Simulation summary

According to r2SCAN meta-GGA, D019 InTi3 (#194) (+1% biaxial strain in the (0001) plane) has a length of lattice vector a of 5.962 Å, a length of lattice vector c of 4.746 Å, a D_calc of 5.876 g/cc, a mean nearest-neighbor separation of 2.926 Å, a min. Ti–1NN distance of 2.922 Å and a maximum first-shell bond length around titanium of 3.009 Å. When unstrained InTi3 (D0_19 (Ni3Sn type), P63/mmc) is measured, a = 5.92 Å (298 K, X-ray diffraction).

At the r2SCAN meta-GGA level, silver metavanadate (#148) shows a length of lattice vector a of 5.030 Å, a length of lattice vector c of 16.25 Å, a D_calc of 5.787 g/cc and a mean nearest-neighbor separation of 1.870 Å. When AgVO3 (orthorhombic) is measured, the density is 5200 kg/m³.

According to r2SCAN meta-GGA, Cu3AsS4 (P-43m) (-1% biaxial strain in the (111) plane) has a length of lattice vector a of 5.237 Å, a D_calc of 4.554 g/cc, a mean nearest-neighbor separation of 2.262 Å, a min. S–1NN distance of 2.258 Å, a maximum first-shell bond length around sulfur of 2.305 Å and an ε⊥ (normal to the (111) plane) of 0.756 %. Measurements on unstrained Cu3AsS4 (enargite, Pmn21) find a density of 4.463 g/cm³ (299 K).

At the r2SCAN meta-GGA level, BaPb3 (R-3m) (+0.8% biaxial strain in the (0001) plane) shows a length of lattice vector a of 7.482 Å, a length of lattice vector c of 25.68 Å, a D_calc of 9.110 g/cc, a mean nearest-neighbor separation of 3.390 Å, a min. Pb–1NN distance of 3.195 Å and a maximum first-shell bond length around lead of 4.286 Å. Experimentally, unstrained BaPb3 (Mg3In type, R-3m) has a density of 9.62 g/cm³ (single crystal, X-ray density, single-crystal X-ray diffraction). Experimentally, unstrained BaPb3 (hR9, R-3m) has a = 7.287, c = 25.77 Å.

According to r2SCAN meta-GGA, HfSi4C4Sn (#8) has a length of lattice vector a of 10.26 Å, a cell length b of 3.158 Å, a length of lattice vector c of 8.608 Å, a D_calc of 5.451 g/cc, a mean nearest-neighbor separation of 1.935 Å and a β (conventional cell) of 90.03 degrees.

According to GGA-PBEsol, MnNi3Te2Se2 (Cmm2) has a length of lattice vector a of 7.634 Å, a cell length b of 7.697 Å, a length of lattice vector c of 5.421 Å, a D_calc of 6.717 g/cc and a mean nearest-neighbor separation of 2.320 Å.

At the r2SCAN meta-GGA level, In2ZnAg (#166) shows a length of lattice vector a of 3.287 Å, a length of lattice vector c of 26.45 Å, a D_calc of 8.106 g/cc and a mean nearest-neighbor separation of 2.900 Å.

According to GGA-PBEsol, Ni3Pd2PtMnFe (#6) (at 6 GPa) has a length of lattice vector a of 4.507 Å, a cell length b of 2.638 Å, a length of lattice vector c of 8.476 Å, a D_calc of 11.66 g/cc, a mean nearest-neighbor separation of 2.520 Å and a min. Fe–1NN distance of 2.544 Å.

According to HSE06+D3, skippenite (Bi2Se2Te) (R-3m) has a length of lattice vector a of 4.216 Å, a length of lattice vector c of 30.11 Å, a D_calc of 7.558 g/cc, a mean nearest-neighbor separation of 2.928 Å, a min. Bi–1NN distance of 2.854 Å and a maximum first-shell bond length around bismuth of 3.221 Å. In experiments on Bi2Se2Te (R-3m), a = 4.183, c = 29.12 Å (skippenite) and the density is 7.94 g/cm³ (skippenite, calculated from X-ray cell).

According to HSE06 hybrid DFT, CdZn4S2Te3 (Cm) has a length of lattice vector a of 13.88 Å, a cell length b of 4.212 Å, a length of lattice vector c of 10.25 Å, a D_calc of 5.210 g/cc, a mean nearest-neighbor separation of 2.461 Å and a β (conventional cell) of 119.1 degrees.

At the r2SCAN meta-GGA level, TaTi3Si4C8 (R3m) (at 6 GPa) shows a length of lattice vector a of 3.157 Å, a length of lattice vector c of 64.03 Å, a D_calc of 4.802 g/cc, a mean nearest-neighbor separation of 1.919 Å, a min. Si–1NN distance of 1.877 Å and a maximum first-shell bond length around silicon of 1.917 Å.

At the GGA-PBEsol level, bismuth-IV (-2.25% biaxial strain in the (010) plane) shows a length of lattice vector a of 11.08 Å, a cell length b of 6.823 Å, a length of lattice vector c of 6.390 Å, a D_calc of 11.49 g/cc, a mean nearest-neighbor separation of 3.285 Å and a min. Bi–1NN distance of 3.255 Å. Measurements on Bi (Cmce) find a = 4.53, c = 4.87 Å (film, 1 layer, 295 K, STM, on the paper's own axes). Measurements on unstrained Bi (rhombohedral A7, R-3m) find a density of 9.803 g/cm³ (298 K).

According to HSE06+D3, C10H9N3 (P-1) (at 2 GPa) has a length of lattice vector a of 7.300 Å, a cell length b of 7.737 Å, a length of lattice vector c of 8.080 Å, a D_calc of 1.464 g/cc, a mean nearest-neighbor separation of 1.148 Å and a min. N–1NN distance of 1.157 Å. In experiments on C10H9N3 (P-1), a = 8.008, b = 8.161, c = 8.197 Å (single crystal, 200 K, single-crystal X-ray diffraction, on the paper's own axes).

At the r²SCAN+D3(BJ) level, ordered Zr0.75Ti0.25S2 (#166) (at 1 GPa) shows a length of lattice vector a of 7.194 Å, a length of lattice vector c of 17.45 Å, a D_calc of 3.681 g/cc and a mean nearest-neighbor separation of 2.486 Å.

At the GGA-PBEsol level, Nb2Co7 (C2/m) (at 15 GPa) shows a length of lattice vector a of 4.438 Å, a cell length b of 7.794 Å, a length of lattice vector c of 5.936 Å, a D_calc of 10.07 g/cc, a mean nearest-neighbor separation of 2.327 Å and a min. Nb–1NN distance of 2.593 Å. As measured, Nb2Co7 (C2/m) has a = 4.587, b = 8.151, c = 6.222 Å (synchrotron powder X-ray diffraction, on the paper's own axes).

According to r2SCAN meta-GGA, GaNb6Ti (#38) has a length of lattice vector a of 3.384 Å, a cell length b of 9.090 Å, a length of lattice vector c of 9.120 Å, a D_calc of 7.991 g/cc and a mean nearest-neighbor separation of 2.820 Å.